Computed values

DD-RSH-CAM run on hexagonal O3W (space group No. 191) finished: theoretical smallest direct gap = 2.780 eV [measured: O3W (P21/c): smallest direct gap = 3.5 eV (direct optical gap, photoelectrochemical)]
GGA-PBEsol run on full-Heusler Co2FeGa finished: energy of formation = -0.24 eV per atom [measured: formation enthalpy = -103.2 kJ/mol (powder, 298 K, high-temperature direct synthesis calorimetry)]
MS-PBEl run on BaGa2O6Sn (space group No. 123) finished: density of states within about 0.2 eV of the Fermi level = 0.360 states/eV per atom
PET-OMat-S+D3(BJ) (machine-learned potential) run on Cu2HfS4Zn (space group No. 31) (remark: without LO-TO splitting) finished: top optical phonon = 379 cm⁻¹
r2SCAN meta-GGA run on PbZn7O8 (space group P3m1) finished: lattice constant a = 6.619 Å, lattice constant c = 5.384 Å, density = 6.444 g/cm³, mean distance to the nearest neighbour = 1.996 Å
DD-r2SCANH run on AgClGa2S3 (space group No. 8) finished: theoretical smallest direct gap = 3.136 eV
PET-OMat-S (machine-learned potential) run on Fe3O8SbZn2 (space group No. 166) finished: bulk modulus = 136 GPa
SevenNet-0 (machine-learned potential) run on Al4CoMn4Rh7 (space group No. 215) finished: energy of formation = -0.66 eV per atom